At the SevenNet-0 (machine-learned potential) level, MnGa4 (space group Im-3m) (+2% (110) biaxial strain) (remark: not the ground state) shows an energy relative to the unstrained cell of 5.344 meV/atom and a mean in-plane stress, positive in tension of 2.393 GPa.

According to WC, AuSnAs (space group C2) (remark: doubtful: it includes the strain energy of another functional's geometry) has an energy of formation of -0.08 eV per atom.

According to vdW-DF3-opt2, Sr4P2ClI (space group R-3m) (remark: doubtful: it includes the strain energy of another functional's geometry) has an energy of formation of -1.72 eV per atom.

According to MS0, K2NaZnF6 (space group I4/m) has a density of states within about 0.2 eV of the Fermi level of 0.846 states/eV per atom.

According to DFT-r2SCAN, Ag2CdPbO4 (space group P2/m) has a mean distance from the Ag site to its 6 nearest neighbours of 2.580 Å.

According to rigid-ion Morse (force field), MgAl2TiO6 (space group P-3m1) has a shear modulus (Hill average) of 77.74 GPa, a Young's modulus (Hill average) of 197.5 GPa, an elastic constant C11 of 332.1 GPa, an elastic constant C12 of 148.1 GPa, an elastic constant C13 of 82.46 GPa and an elastic constant C33 of 144.4 GPa.

According to SCAN+rVV10, SrIr3Al2 (space group P6/mmm) (remark: doubtful: it includes the strain energy of another functional's geometry) has an energy of formation of -0.75 eV per atom.

According to DFT-HSE06, LiZrRhGe (space group F-43m) (remark: doubtful) has a mean electron mass of 1.00 electron masses.

At the DFT-PBEsol level, HgMgSeTe (space group P-4m2) shows a volume of 30.6 Å³ per atom.

At the DFT-r2SCAN level, BaPbScNbO6 (space group R3) shows an energy of formation of -3.01 eV per atom.

At the HISS+SOC level, YFeIrSi2 (space group I-4m2) (+2% (001) biaxial strain) shows a calculated band gap of 0.00 eV.

According to PBEsol+DMFT, RbRhS2 (space group R3m) (at the lattice parameters of CsRhS2) has a largest lasting moment of a d shell in the paramagnet of 0.040 μB and a largest instantaneous moment of a d shell of 1.163 μB.

At the DFT-r2SCAN level, BaSrIrZn6 (space group P3m1) shows a volume of 20.9 Å³ per atom.

According to DFT-HSE06, V3Se (space group I-42m) (remark: doubtful: it includes the strain energy of another functional's geometry) has an energy of formation of -0.36 eV per atom.

According to optB88-vdW, Y3ScGeBiSe2 (space group Pm) has a density of states within about 0.2 eV of the Fermi level of 0.294 states/eV per atom.

According to DFT (LDA), Co3Pd5 (space group P4/mmm) has a volume of 12.8 Å³ per atom.

According to rev-vdW-DF2, 1T-HfTe2 ([1-100]–[11-20] shear strain: +2.25%) has a density of states within about 0.2 eV of the Fermi level of 0.291 states/eV per atom, a mean Fermi velocity of 4.615 10⁵ m/s, an energy relative to the unstrained cell of 1.397 meV/atom and a shear stress of 0.687 GPa.

At the HSE12s level, Ti3VMo4Pd4 (space group P-1) shows a density of states within about 0.4 eV of the Fermi level of 0.494 states/eV per atom.

At the r2SCAN+D3(BJ) level, LaClAt2 (space group R3m) (+3% (0001) biaxial strain) shows a volume of 40.8 Å³ per atom.

At the DFT-PBEsol level, La3Ni4Ga2 (space group C2/m) (biaxially strained by +1.6% in the (100) plane, cell otherwise fixed) shows an energy relative to the unstrained cell of 5.527 meV/atom and a mean in-plane stress, positive in tension of 3.045 GPa.

According to r2SCAN+D3(BJ), SbSeI (space group Pnma) (+2.25% biaxial strain in the (001) plane) has a lattice constant a of 9.035 Å, a lattice constant b of 4.232 Å, a lattice constant c of 10.32 Å, a density of 5.513 g/cm³, a mean distance to the nearest neighbour of 2.787 Å and a shortest distance from Se to its first shell of neighbours of 2.612 Å. In the lab, SbSeI (Pnma) shows a = 8.698, b = 4.127, c = 10.412 Å (structure determination, on the paper's own axes). In the lab, unstrained SbSeI (Pnma) shows a density of 5.88 g/cm³ (298 K, X-ray).

At the DFT-PBEsol level, a freestanding sheet of AgSb2BiSe6 shows a hole mass (harmonic mean over directions) of 0.178 m_e.

According to DFT-PBEsol, CaAlCl6 (space group Fm-3m) has a volume of 30.9 Å³ per atom.

At the DFT-r2SCAN level, Mo8Cr (space group I4/mmm) (-2% (001) biaxial strain) (remark: doubtful) shows an energy relative to the unstrained cell of 22.68 meV/atom.

At the DFT-r2SCAN level, TaMoFe4 (space group P-3m1) shows a volume of 13.2 Å³ per atom.

According to DFT-r2SCAN, γ-TaNO has a volume of 13.5 Å³ per atom. In the lab, it shows a volume of 13.51 Å³/atom (diffraction).

According to r2SCAN+D3(BJ)+SOC, SrCuIn3 (space group I4mm) has an energy of formation of -0.39 eV per atom.

At the DFT-HSE06 level, CuAsSe4 (space group I41md) shows a calculated band gap of 0.00 eV.

According to DFT-HSE06, CoMn (space group P4/mmm) (remark: doubtful: the cells may be in different spin or electronic states, so their differences needn't come from the stated change) has a volume of 14.1 Å³ per atom.

According to HSE06+D3(BJ), Br (space group Immm) has a density of states within about 0.2 eV of the Fermi level of 0.351 states/eV per atom and a mean Fermi velocity of 13.22 10⁵ m/s.

According to r2SCAN+D4, C18H8N4O2 (space group C2/m) (under 4 GPa) has a volume of 8.3 Å³ per atom. Experiment gives C18H8N4O2 (C2/m) at ambient pressure a volume of 10.04 Å³/atom (296 K, diffraction).

According to DFT-PBEsol, Pd7Ni (space group Fm-3m) (FM) has a lattice constant a of 7.673 Å, a density of 11.82 g/cm³ and a mean distance to the nearest neighbour of 2.713 Å.